* TaRhCoZn (F-43m), +1.2% biaxial strain in the (110) plane: PET-OMat-S (machine-learned potential) volume per atom 14.3 Å3/atom
* Rb2SCl4 (I4/mmm): r2SCAN volume per atom 32.6 Å3/atom
* CoCu3Sn4 (P-3m1, No. 164): MACE-MPA-0 (machine-learned potential) volume per atom 18.7 Å3/atom
* Cr3Si-type V3Pt, -2% biaxial strain in the (001) plane: MEAM (force field) volume per atom 13.7 Å3/atom [measured: unstrained V3Pt (Pm-3n): volume = 13.95 Å³/atom (diffraction)]
* Nb4O5 (P42/nmc, No. 137), +2.4% biaxial strain in the (100) plane: PET-MAD-S 1.6 (machine-learned potential) volume per atom 12.2 Å3/atom [measured: unstrained Nb4O5 (P42/nmc): volume = 11.83 Å³/atom (diffraction)]
* ordered Al0.5Ga0.5Te (Cm, No. 8), +1.5% biaxial strain in the (001) plane: SevenNet-l3i5+D3(BJ) (machine-learned potential) volume per atom 31.1 Å3/atom
* Sc3Hf2TaRu6 (Cmmm, No. 65): SevenNet-l3i5 (machine-learned potential) volume per atom 16.5 Å3/atom
* InGa4Al2Sb7 (R3m): r2SCAN volume per atom 29.9 Å3/atom
* Ti2Rh2Co2ZnAl (P-4m2, No. 115), P-4m2 order with 33% unlike pairs: PBEsol volume per atom 12.9 Å3/atom
* Ba4Bi2Se (I4/mmm, No. 139): r2SCAN volume per atom 47.4 Å3/atom
* In5AsSb4 (I-4): LAK volume per atom 36.0 Å3/atom
* FePd5 (P4/mmm, No. 123): SevenNet-l3i5 (machine-learned potential) volume per atom 15.0 Å3/atom
* Hf3TaN (Pm-3m, No. 221): PET-OMat-S (machine-learned potential) volume per atom 17.6 Å3/atom
* RuAgF6 (R-3, No. 148), -2.4% uniaxial strain along [0001]: r2SCAN volume per atom 14.3 Å3/atom
* SiH8 (I-4m2, No. 119): rev-vdW-DF2 volume per atom 12.0 Å3/atom
* Mn13Sn3 (Pm-3m, No. 221): PBEsol (remark: doubtful) volume per atom 12.7 Å3/atom
* BGa2Sb3As6 (P3m1): rev-vdW-DF2 volume per atom 26.2 Å3/atom
* ZnInBiTe (R3m): r2SCAN volume per atom 33.7 Å3/atom
* Ti2Ni (I4/mcm, No. 140): MS-B86bl volume per atom 14.8 Å3/atom [measured: Ti2Ni (Fd-3m): volume = 15.11 Å³/atom (diffraction)]
* Ir2Rh3Ag (P3m1, No. 156): PBEsol volume per atom 14.2 Å3/atom
* Sn3SeTe2 (C2/c, No. 15), -0.8% biaxial strain in the (001) plane: SOGGA volume per atom 28.7 Å3/atom
* Pb3STe2 (Immm, No. 71), +1.5% biaxial strain in the (010) plane: HSE06 volume per atom 32.7 Å3/atom
* Sr2NiO4 (Fd-3m, No. 227): SevenNet-l3i5 (machine-learned potential) volume per atom 15.8 Å3/atom
* SrAg2Pb2 (P4/nmm): PET-MAD-S 1.6 (machine-learned potential) volume per atom 27.7 Å3/atom